Calculated properties

crystal & space group & system & functional & remark & result & lab value \\
\hline
NaBaAgGeSe$_4$ & I$\bar{4}$, tetragonal & - & HSE06 hybrid DFT & - & theoretical E$_g$ 1.97 eV & - \\
GaAl$_2$BAs$_4$ & Pmm2, orthorhombic & - & r2SCAN meta-GGA & without LO-TO splitting & highest phonon wavenumber at q = 0 (without LO–TO splitting) 583 cm-1 & - \\
CsCl-type MnPd & - & [110], [001] shear strain component = +3.6% & rVV10 & not the ground state; doubtful & average band velocity magnitude at E$_F$ 4.789 10⁵ m/s & - \\
InGa$_2$P$_3$ & I$\bar{4}$m2, tetragonal & under an applied pressure of 8 GPa & TASK & - & theoretical E$_g$ 2.21 eV & - \\
CuAu-type CuInS$_2$ & - & -0.5% equibiaxial strain in (001) & HSE06 hybrid DFT & - & strain component in the direction normal to (001) 0.646 % & - \\
HfSnO$_4$ & C2/c, monoclinic & +1.5% equibiaxial strain in (100), other strain components zero & HLE17 & - & theoretical lowest direct bandgap 3.540 eV & - \\
rock-salt CdS & Fm-3m & +1% biaxial strain in the (001) plane & DFT (PBEsol) & - & E$_{strain}$ 1.696 meV atom⁻¹; mean biaxial stress (tension positive) 1.476 GPa & - \\
Mg2Cd2Se3S & P1 & - & rev-vdW-DF2 & doubtful: it includes the strain energy of another functional's geometry & excess enthalpy over a mechanical mixture of P1 MgCdS$_2$ and P1 MgCdSe$_2$ 2.324 meV atom⁻¹ & - \\
Zr$_3$Ga & P6$_3$/mmc, hexagonal & - & r2SCAN meta-GGA & - & E$_{form}$ -0.34 eV/atom & - \\
HgIn2Te4 & P-42m & - & optB88-vdW & - & atomic volume 37.3 Å3/atom & HgIn2Te4 (I-4): volume 33.81 Å³/atom (diffraction) \\
Au$_2$AgCu & Immm, orthorhombic & - & DFT (PBEsol) & - & atomic volume 15.6 Å3/atom & - \\
Cd$_2$Pb$_2$S$_3$Te & R3m, rhombohedral & - & HSE06 hybrid DFT & - & theoretical E$_g$ 1.40 eV & - \\